Simulation summary

1. Co2CuGe2 (space group P3m1): r²SCAN (remark: the magnetic order is undecided) maximum local moment m_max 0.92 Bohr magnetons, saturation magnetic polarisation J_s 0.00 T, Fermi-level spin polarization magnitude 0.00 %, min(E_non-FM) − E_FM -1 meV per magnetic atom
2. Lu2Ba3O7 (space group I4/mmm): r²SCAN (remark: the magnetic order is undecided) maximum local moment m_max 0.30 Bohr magnetons, saturation magnetic polarisation J_s 0.12 T, Fermi-level spin polarization magnitude 90 %, min(E_non-FM) − E_FM 3 meV per magnetic atom
3. Cr3Si-type PtTi3: r²SCAN (remark: the magnetic order is undecided) maximum local moment m_max 0.42 Bohr magnetons, saturation magnetic polarisation J_s 0.09 T, Fermi-level spin polarization magnitude 3 %, min(E_non-FM) − E_FM -8.4 meV per magnetic atom
4. triclinic V2CuO6: r2SCAN+U+rVV10 maximum local moment m_max 0.71 Bohr magnetons, saturation magnetic polarisation J_s 0.00 T, min(E_non-FM) − E_FM -6 meV per magnetic atom [lab value: ordered moment = 0.7 μB (triclinic, for Cu, 0 K, powder neutron diffraction with NMR extrapolation)]